| Crystal | Symmetry | System | Theory | Remark | Result | observed |
|---|---|---|---|---|---|---|
| CuAu-type copper indium sulfide | - | Al(In) center, 1 in every 8 substituted | HSE06 | - | calculated widest gap near the Fermi level 1.306 eV; calculated gap between filled and empty levels 1.306 eV | undoped CuInS2 (tetragonal, I-42d): band gap 1.5 eV (direct) |
| TaRh₃(0001) surface | P6₃/mmc | 11.0 Å thick | r2SCAN | - | surface energy 2.56 J/m² | - |
| SrPSe₃ | P2₁/c | - | PBEsol | - | lattice constant a 6.958 Å; lattice constant b 7.699 Å; lattice constant c 11.76 Å; density 4.551 g/cm³; mean distance to the nearest neighbour 2.386 Å; β of the conventional cell 124.5 ° | a = 6.963 Å (single crystal, single-crystal X-ray diffraction, on the paper's own axes) |
| orthorhombic barium vanadium sulfide(110) surface | - | 11.5 Å thick | r2SCAN | doubtful: this method may have relaxed the cell to another structure than the given one | magnetic moment 0.20 μB per atom | - |